According to MS-PBEl, the point defect Li_{Pt} (next to 11 Pt and 1 Ti) in TiPt8 [I4/mmm, tetragonal] (Li doping level: 4.17%) has a DOS near EF (about ±0.4 eV) of 0.735 states/eV per atom.
At the LDA level, the (100) face of TaNb8 [I4/mmm, tetragonal] (19.6 Å thin film) shows a theoretical energy band gap of 0.00 eV.
At the vdW-DF-C09 level, a neutral Cu-on-Zr antisite (20-fold site) in ZrCu3 [C2/m] (36-atom cell) shows a DOS near EF (about ±0.4 eV) of 0.802 states/eV per atom.
According to r2SCAN, the point defect v_{F}^{0} in VF3 [Pm-3m, cubic] (32 atoms per supercell) (remark: doubtful) has a DOS near EF (about ±0.4 eV) of 0.332 states/eV per atom.
At the BEEF-vdW level, N substituting for O (next to 1 Ti) in K2Ti2O5 [C2/m] (1 in 20) (remark: doubtful: it includes the strain energy of another functional's geometry) shows an energy of substitution of 5.47 eV.
At the r²SCAN+D3(BJ) level, the point defect Nb_{Hf} in Hf3TiS8 [R-3m, rhombohedral] (substitution level 1/12) (remark: doubtful) shows a total spin magnetic moment of the cell of 0.482 Bohr magnetons and a largest on-site spin moment of 0.127 Bohr magnetons.
In the lab, Rb2PbO3 (Pnma) shows a volume of 20.16 Å³/atom (diffraction). According to PBEsol, Rb2PbO3 [Pnma] has a cell volume per atom of 20.1 A^3/atom.
At the PBEsol level, MnPdNi6 [P-6m2, hexagonal] shows a net magnetic moment μ of 0.94 μB per atom.